| formula | symmetry | system | theory | average volume per atom [Å3/atom] | experiment |
|---|---|---|---|---|---|
| PdCs2F6 | #225 | - | DFT (r2SCAN) | 20.1 | volume 20.25 Å³/atom (diffraction) |
| ordered InAl0.5Ga0.5O3 | #146 | - | DFT-PBE | 11.0 | - |
| Nb4CN3 | Pmm2 | at 9 GPa | DFT-PBE | 10.8 | - |
| Ge3C | #164 | - | DFT-PBEsol | 17.5 | - |
| TiHfY2O7 | #8 | biaxially strained by -1% in the (010) plane | DFT-PBE | 15.7 | - |
| ordered Zn0.5Cd0.5O | #123 | - | DFT-PBEsol | 11.6 | - |
| Al2GeSiO7 | #8 | - | AM05 | 10.5 | - |
| Ga6SeS5 | #8 | biaxially strained by +3% in the (100) plane | SevenNet-l3i5+D3(BJ) (machine-learned potential) | 22.6 | - |
| Sr2ZnMoO6 | Fm-3m | -2% biaxial strain in the (110) plane | PET-MAD-S 1.6 (machine-learned potential) | 12.1 | unstrained Sr2ZnMoO6 (I4/m): volume 12.46 Å³/atom (diffraction) |
| ordered Si0.5Ge0.5 | #13 | - | PET-OMat-S (machine-learned potential) | 17.4 | - |
| ordered Ge0.5Si2.5N4 | #6 | uniaxially strained by +1% along [100] | DFT-PBE | 11.0 | - |
| beta-tridymite SiO2 | - | - | DFT (r2SCAN) | 16.9 | volume 15.23 Å³/atom (diffraction) |